Computed values

Ti2SiGe3 in C222, +2% biaxial strain in the (001) plane
functional: DFT-PBEsol
volume: 15.6 Å³ per atom

monoclinic ordered HgSe₀.₂Te₀.₈ in #8, +1% biaxial strain in the (001) plane
functional: DFT-PBEsol
volume: 33.7 Å³ per atom

BaGd2Se4 in Pnma
functional: PBE+U
volume: 30.1 Å³ per atom

hexagonal HfZr₅N₆ in #187, -2.4% biaxial strain in the (11-20) plane
functional: DFT-PBE
volume: 11.6 Å³ per atom

InSb-I, +1% biaxial strain in the (001) plane
functional: DFT-PBE
volume: 37.2 Å³ per atom
lab value: unstrained InSb (F-43m): volume = 33.85 Å³/atom (diffraction)

rhombohedral Ta₅RuN₆ in #146, at 6 GPa
functional: DFT-PBEsol
volume: 12.3 Å³ per atom

monoclinic Ta₂NbWO₈ in #10
functional: DFT-PBE
volume: 11.8 Å³ per atom

cubic HfTe₂ in #205
functional: optB88-vdW
volume: 30.1 Å³ per atom